Simulation summary

Mg2SeTe [I-42d], at 1.5 GPa by r2SCAN → cell length a 6.137 Å, unit-cell edge length c 12.22 Å, volumetric mass density 3.682 g/cm^3, average nearest-neighbor distance 2.608 Å, d_min(Mg–first shell) 2.559 Å, first-shell Mg bond distance (max.) 2.755 Å
C11b molybdenum digermanide by PBEsol → mean atomic volume 14.8 Å³/atom [experiment: MoGe2 (Pnma): volume 15.65 Å³/atom (diffraction)]
La2Co8AlGa [Immm] by SevenNet-l3i5 (machine-learned potential) (remark: doubtful: it relaxed to a cell whose proportions differ from the given one's by over 8%) → formation energy -0.22 eV atom⁻¹
Ti7TaC4 [R3m] by PBEsol → mean atomic volume 13.1 Å³/atom
monoclinic CuInAg intermetallic [P21/m] by r2SCAN+SOC → calculated band gap 0.00 eV
tetragonal beryllium monoxide [I4/m] by B3LYP → calculated band gap 8.72 eV [experiment: BeO (P63mc): band gap 10.6 eV]
Li2TiN2 [P-3m1], +2.4% uniaxial strain along [1-100], other dimensions held by PBEsol → lowest optical phonon frequency at Γ (imaginary shown as negative) 62.45 cm^-1, average ε∞ 10.34, orientationally averaged refractive index in the long-wavelength limit 3.215
trigonal yttrium indium tungsten oxide (YInW2O8) [P-3m1] by PET-MAD-S 1.6 (machine-learned potential) → bulk modulus B0 37 GPa